Calculated properties

Cr2Ga3Y (space group P6/mmm) | DFT-PBE | unit cell dimension a: 9.374 Å | c lattice constant: 4.223 Å
N4Ti3Zr (space group Cmmm), -1.6% biaxial strain in the (001) plane | GFN1-xTB (tight binding) | volume per atom: 9 Å3/atom
K2AgI3 (space group P-3m1) | HSE06@PBE | calculated lowest direct band-gap energy E_dir: 3.613 eV
GeSi7W4 (space group Pm) | DFT-PBE | shortest W nearest-neighbour distance: 2.590 Å | longest W bond length in the first coordination shell: 2.709 Å
AlGa2N3 (space group P3m1), +1.5% biaxial strain in the (0001) plane, other dimensions held | HSE06@PBE | calculated lowest direct band-gap energy E_dir: 3.258 eV [measured: AlGa2N3 (alloy, P63mc): band gap 4.09 eV (film, photoluminescence peak)]
yttrium niobate (YNbO4) (space group Pmc2_1) | DFT-PBE | unit cell dimension a: 3.441 Å | b: 5.654 Å | c lattice constant: 7.698 Å | volumetric mass density: 5.451 g/cc | ⟨dNN⟩: 2.043 Å [measured: YNbO4 (C2/c): density 5.52 g/cm³]
AsB3N2 (space group Cm), on the lattice of B3N2P | GW (G0W0@PBE) | calculated lowest direct band-gap energy E_dir: 2.198 eV
Ti2Pt3S2Se8 (space group P-3m1) | PBE+D3(BJ) | volumetric mass density: 7.546 g/cc | ⟨dNN⟩: 2.501 Å | unit cell dimension a: 3.643 Å | c lattice constant: 26.35 Å | average Ti-site bond length (6 nearest neighbors): 2.530 Å
InLi4O6V (space group Cm), +0.5% biaxial strain in the (001) plane | GW (G0W0@PBE) | calculated bandgap energy: 5.1 eV
Sr2HfTiO6 (space group Amm2), -1% uniaxial strain along [010] | DFT-PBE | longest O bond length in the first coordination shell: 2.087 Å | average transverse strain: 0.245 %
Pb (space group Fm-3m) | DFT-PBE | unit cell dimension a: 5.041 Å | volumetric mass density: 10.74 g/cc | ⟨dNN⟩: 3.565 Å [measured: a = 4.95 Å (cF4, 298 K), density 11340 kg/m³ (sheet)]
CTiW (space group P3m1) | PET-OMat-S (machine-learned potential) | single-crystal elastic constant C44: 88.12 GPa | Poisson's ratio (Voigt–Reuss–Hill average): 0.290 | isotropic aggregate VP: 5.880 km s⁻¹ | vt (polycrystal): 3.195 km s⁻¹ | Debye temperature from elastic wave velocities: 455.3 K
Ba2ClCuO2 (space group R-3m) | HSEsol | calculated lowest direct band-gap energy E_dir: 3.866 eV
Mg2O6SiTi (space group R3) | rigid-ion Morse (force field) | volume per atom: 10 Å3/atom
N7Ti3WZr3 (space group Cm) | DFT-PBE | formation energy from the elements: -1.4 eV atom⁻¹
thiospinel CoNi2S4, +1.2% biaxial strain in the (001) plane | PET-OMAD-S (machine-learned potential) | volume per atom: 14 Å3/atom